VASP (PBEsol with hybrid band edges) predicts that Si, doped with 10^16.9 cm⁻³ Zn and 10^16 cm⁻³ P, grown at 1100 °C with 10^−2 bar of hydrogen, annealed at 675 °C (remark: in holes, at the solubility limit) has a log10 of the doping limit per cm³ of 16.45.
DFT-r2SCAN predicts that Be2 O7 Si2 Sr1 (Pmn21) has a calculated band gap of 6.34 eV.
VASP (PBEsol with hybrid band edges) gives GaAs, doped with 10^19.25 cm⁻³ C, grown at 725 °C with anion share 0 a log10 of the holes per cm³ of 18.72, an acceptor level of 0.0205 eV, a log10 of the compensating charge per cm³ of 18.62 and a supersaturation of 1.33 eV.
DFT-r2SCAN gives Si: the Si(001) surface with 1 Br, 1 Cl and 2 H added, structure cc0c62 an energy from the start of -2.51 eV.
DFT-PBE gives PtGe2 (platinum digermanide) (Pnnm) a calculated band gap of 0.00 eV. When PtGe2 (Pnnm) is measured, the band gap is 0 eV (metallic, no gap).
DFT-r2SCAN gives the (110) surface of B2 NbRu (Pm-3m) a surface energy of 1.97 J/m².
r²SCAN+rVV10 gives Hg1 Re2 Ti4 (P4/nmm) a largest atomic moment of 0.52 μB, a magnetisation of 0.21 T, a size of the spin polarisation at Fermi level of 5 % and a lead of parallel spins over the best other order of 0.0 meV per magnetic atom.
DFT-r2SCAN gives cubic zirconium oxide sulfide(110) a surface energy of 0.95 J/m².
DFT-r2SCAN gives Cs2PtF6 (caesium hexafluoroplatinate(IV)) (P-3m1) an electronic permittivity by r2SCAN of 2.45.
r²SCAN+rVV10 predicts that CrVO4-type thallic phosphate(112) has a semilocal ionisation energy of 7.92 eV and a semilocal electron affinity of 6.46 eV.
DFT (LDA) gives ThOTe (thorium oxide telluride) (P4/nmm) a volume of 20.6 Å³ per atom. Experiment gives it a volume of 21.27 Å³/atom (100 K, diffraction).
HSE06 with PBE spin-orbit shift and PBE potential alignment predicts that the cation-first GaIn3PAs3-on-Ga2AsSb heterojunction at a strain of −1% (remark: positive if it keeps its carrier in the second material) has a valence band offset of 0.443 eV and a conduction band offset of -0.192 eV.
r²SCAN+rVV10 predicts that Ca25 Mg2 O27 (R-3m) has a density of 3.42 g/cm³, an energy above competing phases of 27 meV/atom and a cohesive energy of 5.75 eV/atom.
r²SCAN+rVV10 predicts that K4InCl5 (I4/m) has a net moment of 0.00 μB per atom.
r²SCAN+rVV10 gives H2 Hf1 O6 P2 (P21/c) an energy of formation of -2.34 eV per atom.
RPBE predicts that the (10-11) surface of TlMo6S8 (R-3) has an adsorption energy of H by RPBE of 0.19 eV.